{"compound": "RbK2Cu3AsP", "space_group": "R3m", "method": "r²SCAN", "static dielectric constant ε_0": 10}
{"compound": "Ga2Se3", "space_group": "I4_1md", "system": "+2.4% isotropic strain within the (001) plane", "lab value": "unstrained Ga2Se3 (F-43m): refractive index = 2.7 (Wemple-DiDomenico fit to the index from reflectance below the gap); unstrained Ga2Se3 (phase not stated): electronic permittivity = 8.9", "method": "r2SCAN+D3(BJ)-ATM", "average ε_∞": 5.370, "long-wavelength refractive index n_∞ averaged over polarisation directions": 2.317, "signed birefringence (n_ε − n_ω)": -0.095}
{"compound": "YPdGa2", "space_group": "R-3m", "method": "vdW-DF3-opt1", "density of states within about 0.2 eV of the Fermi energy [states/eV per atom]": 0.438, "average electron speed at the Fermi level [10⁵ m/s]": 5.646}
{"compound": "ZnAu2Al", "space_group": "P4/mmm", "method": "HSE06", "mean atomic volume [Å³ per atom]": 16}
{"compound": "AuInPd", "space_group": "R-3m", "method": "WC", "density of states within about 0.2 eV of the Fermi energy [states/eV per atom]": 0.353}
{"compound": "VMoSi2C4", "space_group": "P3m1", "method": "PBEsol", "density of states within about 0.2 eV of the Fermi energy [states/eV per atom]": 0.455, "arithmetic mean of the Voigt and Reuss shear moduli [GPa]": 84.41, "Hill-averaged Young's modulus [GPa]": 225.0, "C11 [GPa]": 352.0, "C12 [GPa]": 141.5, "C13 [GPa]": 157.1}
{"compound": "ZnIn2Se4", "space_group": "I-4", "lab value": "a = 5.69, c = 11.4 Å (defect chalcopyrite, 298 K), density = 5.44 g/cm³ (defect chalcopyrite)", "method": "r²SCAN", "length of lattice vector a [angstrom]": 5.748, "cell parameter along the c axis [angstrom]": 11.64, "density [g/cc]": 5.277, "mean NN distance [angstrom]": 2.511}
{"compound": "BaAlGaSe4", "space_group": "Ama2", "system": "+3% uniaxial strain parallel to [001]", "method": "r²SCAN", "min. optical phonon freq. at Γ (imag. as negative) [cm-1]": 37.24, "average ε_∞": 4.993, "long-wavelength refractive index n_∞ averaged over polarisation directions": 2.234}
{"compound": "KNa2Ag3SbP", "space_group": "R3m", "method": "r2SCAN+D4", "calculated E_g^dir [eV]": 0.913}
{"compound": "SiSbH", "space_group": "R3m", "method": "rev-vdW-DF2", "electron band mass [m_0]": 0.29}
{"compound": "GaBNSb", "space_group": "P3m1", "system": "+2.4% isotropic strain within the (0001) plane", "method": "PBEsol", "basal-plane ρ_e-ph at room temperature [μΩ cm]": 41.34, "phonon-limited resistivity along the c axis at room temperature [μΩ cm]": 107.4, "λ_ep": 0.369, "electron MFP at room temperature [nm]": 8.033}
{"compound": "CoRhO4", "space_group": "P2/m", "method": "rVV10", "density of states within about 0.4 eV of the Fermi energy [states/eV per atom]": 0.880, "spin polarisation near the Fermi level [%]": -21.37, "maximum local spin moment [μ_B]": 0.466}
{"compound": "gamma-nitrogen (N)", "system": "under 2 GPa", "method": "r2SCAN+D3(BJ)", "remark": "doubtful: two programs disagree under rVV10", "mean atomic volume [Å³ per atom]": 16}
{"compound": "BaSrScTaO6", "space_group": "Cm", "method": "r²SCAN", "density [g/cc]": 6.688, "mean NN distance [angstrom]": 2.141, "length of lattice vector a [angstrom]": 9.982, "b lattice parameter [angstrom]": 5.771, "cell parameter along the c axis [angstrom]": 5.779, "∠(a, c) of the conventional cell [degrees]": 125.3}
{"compound": "CuAl", "space_group": "Pnma", "lab value": "CuAl (C2/m): volume = 14.03 Å³/atom (diffraction)", "method": "r2SCAN-L", "mean atomic volume [Å³ per atom]": 14}
{"compound": "Pb2TiNbO6", "space_group": "P4/mmm", "system": "+1% isotropic strain within the (001) plane", "method": "HSE06", "min. optical phonon freq. at Γ (imag. as negative) [cm-1]": -55.08}
{"compound": "Ta6Cr2MoCo3", "space_group": "Immm", "method": "AM05", "net spin moment [μB per atom]": 0.3}
{"compound": "CaLa2TiO6", "space_group": "R3", "method": "PBEsol", "min. optical phonon freq. at Γ (imag. as negative) [cm-1]": 88.30, "average ε_∞": 5.115, "long-wavelength refractive index n_∞ averaged over polarisation directions": 2.262, "signed birefringence (n_ε − n_ω)": -0.077}
{"compound": "Ba2SrGa3", "space_group": "P-1", "method": "PET-OMAD-S (machine-learned potential)", "mean atomic volume [Å³ per atom]": 36}
{"compound": "ordered CaCd0.5Zn1.5Te3", "space_group": "P3m1", "method": "r²SCAN", "calculated E_g^dir [eV]": 1.610}
{"compound": "SnHfSSe3", "space_group": "P3m1", "method": "PET-OMat-S+D3(BJ) (machine-learned potential)", "mean atomic volume [Å³ per atom]": 24}
{"compound": "NiCu3", "space_group": "Cmmm", "method": "PBEsol", "density of states within about 0.2 eV of the Fermi energy [states/eV per atom]": 0.538, "average electron speed at the Fermi level [10⁵ m/s]": 4.708, "intraband plasma frequency ω_p (isotropic average) [eV]": 6.001, "bulk resistivity × MFP, directional mean [10⁻¹⁶ Ω m²]": 7.939, "ΔE (vs. I4/mmm phase) [meV per atom]": -5.06}
{"compound": "MgAs2O6", "space_group": "P-31m", "method": "PBEsol", "remark": "doubtful", "hole conductivity effective mass (directional harmonic mean) [m_0]": 3.228}
{"compound": "ordered Mg0.25Cd0.75S", "space_group": "P-43m", "system": "-1.6% isotropic strain within the (001) plane", "method": "MS2", "calculated band-gap energy [eV]": 2.0}
{"compound": "PdIn", "space_group": "R-3m", "method": "r²SCAN", "density of states within about 0.4 eV of the Fermi energy [states/eV per atom]": 0.325}
{"compound": "Li3Tl", "space_group": "Fm-3m", "system": "under 3 GPa", "method": "LDA", "min. optical phonon freq. at Γ (imag. as negative) [cm-1]": 224.4}
{"compound": "GdNi2B2C", "space_group": "I4/mmm", "method": "PBEsol", "density of states within about 0.2 eV of the Fermi energy [states/eV per atom]": 0.468, "spin polarisation near the Fermi level [%]": -9.27, "maximum local spin moment [μ_B]": 6.819}
{"compound": "Pb3GeTe8", "space_group": "P422", "method": "PBEsol", "remark": "doubtful: the cell and its end members may not have kept one structure", "ΔE_mix vs. I4/mcm PbTe2 and I4/mcm GeTe2 [meV per atom]": 6.160}
{"compound": "In4GaSb5", "space_group": "R3m", "method": "r²SCAN", "C33 [GPa]": 87.49, "C44 [GPa]": 21.14, "isotropic Poisson ratio (VRH)": 0.277, "empirically estimated Vickers hardness [GPa]": 3.561, "v_L (polycrystal) [km s⁻¹]": 3.706, "isotropic aggregate V_S [km s⁻¹]": 2.059}
{"compound": "layered LiNbO2", "system": "+3% uniaxial strain parallel to [11-20]", "lab value": "unstrained LiNbO2 (P63/mmc): volume = 9.66 Å³/atom (diffraction)", "method": "LDA", "mean atomic volume [Å³ per atom]": 9}
{"compound": "ordered InP0.75Sb0.25", "space_group": "Amm2", "system": "-0.75% isotropic strain within the (100) plane", "method": "r2SCAN+D4", "strain energy E_s [meV per atom]": 1.106, "mean in-plane stress σ_∥ (positive = tensile) [GPa]": -0.888}
{"compound": "Ag2In", "space_group": "C2/c", "method": "r²SCAN", "average bond length from Ag to its 12 closest atoms [angstrom]": 2.988}